Simulation summary

We ran LDA (VWN) on Sn4SeS3 (Pm) and found that its hole effective mass mh* harmonically averaged over directions is 0.344 m₀. We ran r²SCAN on Nb2V2CN3 (Imm2) and found that its maximum distance from Nb to its first-shell neighbors is 2.214 Å. When Li2Co3TaO8 (R-3m) (-2% strain applied along the [0001] axis) is calculated with PET-MAD-S 1.6 (machine-learned potential), the cell volume per atom is 9.5 Å³ per atom. We ran SCAN on GaP (constrained to the InP lattice) and found that its calculated lowest direct band-gap energy E_dir is 0.289 eV. As measured, unstrained GaP (zincblende, F-43m) has a smallest direct gap of 2.78 eV (300 K). We ran PBEsol on SrTiN2 (P-6m2) and found that its cell volume per atom is 15.5 Å³ per atom. When Ge2Si4C (Cm) (-3% biaxial strain in the (010) plane, other dimensions held) is calculated with LDA, the D(E) averaged from about 0.4 eV below to about 0.4 eV above EF is 0.076 states/eV per atom and the average in-plane normal stress (+ tensile, − compressive) is -9.306 GPa. We ran PBE on FeNiGe2 (Pmc2_1) (biaxial ε∥ = -2.25%, (001) plane) and found that its maximum distance from Ge to its first-shell neighbors is 2.823 Å and its εzz (z normal to the (001) plane) is 2.655 %. When HfTiN2 (P-3m1) is calculated with r²SCAN, the cell volume per atom is 11.0 Å³ per atom. When HfCl4 (C2/c) is calculated with optB88-vdW, the formation energy from the elements is -2.15 eV atom⁻¹. Experimentally, HfCl4 (P2/c) has a formation enthalpy of -237 kcal/mol (298 K). When Li2PbSn (P4/mmm) (-3% strain applied along the [110] axis) is calculated with PBE, the calculated electronic band gap is 0.00 eV. When Te2MoO9 (P4/mmm) is calculated with PBE, the D(E) averaged from about 0.4 eV below to about 0.4 eV above EF is 0.196 states/eV per atom. We ran PBE on Zr3MoC4 (C2/m) and found that its calculated electronic band gap is 0.00 eV. When GaAl5N6 (R32) is calculated with MACE-MPA-0+D3(BJ) (machine-learned potential), the cell volume per atom is 9.9 Å³ per atom. We ran PBE+U on ScCuCr3O8 (P63mc) and found that its net magnetization is 0.46 μB per atom. We ran r²SCAN on InAl2N3 (Cmc2_1) (biaxial ε∥ = -2%, (001) plane) and found that its cell volume per atom is 11.5 Å³ per atom. We ran PBE on V2WMoS8 (P3m1) (remark: doubtful: it includes the strain energy of another functional's geometry) and found that its formation energy from the elements is -0.84 eV atom⁻¹. We ran AM05 on rock-salt ZrN (biaxial ε∥ = +0.75%, (001) plane) and found that its calculated electronic band gap is 0.00 eV. In experiments on unstrained ZrN (Fm-3m), the band gap is 0 eV (a metal, no gap). When CaCoF5 (C2/c) is calculated with r²SCAN, the net magnetization is 0.00 μB per atom. When Cu2O (Pn-3m) is calculated with LDA+U (remark: without LO-TO splitting), the highest-frequency Γ mode without LO–TO splitting is 683 cm^-1. In the lab, it shows a highest zone-centre phonon of 605 cm⁻¹ (cuprite, single crystal, infrared reflectance with Kramers-Kronig transformation). We ran PBE on Zr2CN (Fmmm) and found that its D(E) averaged from about 0.4 eV below to about 0.4 eV above EF is 0.235 states/eV per atom. We ran PBE on fluorite-type CoSi2 (Fm-3m) and found that its D(E) averaged from about 0.2 eV below to about 0.2 eV above EF is 0.354 states/eV per atom, its avg. Fermi velocity vF is 7.316 10⁵ m/s, its Hill shear modulus is 64.49 GPa, its VRH-averaged elastic modulus E is 172.8 GPa, its single-crystal elastic constant C11 is 236.3 GPa and its single-crystal elastic constant C12 is 150.7 GPa. In the lab, CoSi2 (Fm-3m) shows a Young's modulus of 160 GPa, a C11 of 225 GPa (single crystal, 298 K, ultrasonic) and a C12 of 138 GPa (single crystal, 298 K, ultrasonic). When Y2ScGaN4 (R-3m) (on the lattice of Y2ScInN4) is calculated with LDA (remark: without LO-TO splitting), the highest-frequency Γ mode without LO–TO splitting is 572 cm^-1. When GeInSbSe4 (I-4m2) is calculated with PBEsol, the cell volume per atom is 24.8 Å³ per atom. We ran PBE on YTlSSe (R3m) and found that its conduction-band effective mass is 1.40 m₀.